DFT results

## HfZrTiN3 in I4mm
PET-OMat-S (machine-learned potential) results
formation energy: -1.8 eV/atom

## GaInN2 in R-3m
TPSS results
volume: 11 Å³/atom

## B1 TiC
PBEsol results
volume: 10 Å³/atom
expt.: volume = 10.13 Å³/atom (diffraction)

## AlN, under uniaxial strain of -0.75% in the [11-20] direction
HSE06 results
calculated smallest direct gap: 5.596 eV
expt.: unstrained AlN (wurtzite, P63mc): band gap = 6.2 eV (300 K, direct)